1. Pt5Tm [#216]: r²SCAN volume 17.1 Å³/atom
2. BeAl2O4 [R-3m]: HSE06 volume 8.1 Å³/atom; vs experiment: BeAl2O4 (Pnma): volume = 8.12 Å³/atom (298 K, diffraction)
3. elpasolite GaKRb2F6: r²SCAN volume 17.0 Å³/atom
4. Rh3HgPbS2 [R-3m]: r²SCAN volume 18.7 Å³/atom